DFT results

Within a learned potential, on a structure that the potential relaxed and DFT didn't, K3PtSc3Se5 [Cm] is found to have a volume by a learned potential, on a structure that it relaxed and DFT didn't of 25.31 Å³ per atom, a formation energy by a learned potential, on a structure that it relaxed and DFT didn't of -1.586 eV per atom and an energy above rivals by a learned potential, on a structure that it relaxed and DFT didn't of 139 meV per atom.
When ZnIn2S4 (R3m) is measured, the band gap is 2.86 eV (single crystal, optical absorption at room temperature). rhombohedral indium zinc sulfide was studied in hybrid DFT (HSE06), where its calculated least direct gap equals 1.10 eV.
Within DFT (r2SCAN), tetragonal Li2Mg12InGaS16 [P4/mmm, #123] is found to have a calculated band gap of 2.11 eV.
Within r²SCAN+rVV10, monoclinic La2MgSiN4 [P21/m, #11] is found to have a shear modulus of 66 GPa and a Young's modulus of 171 GPa.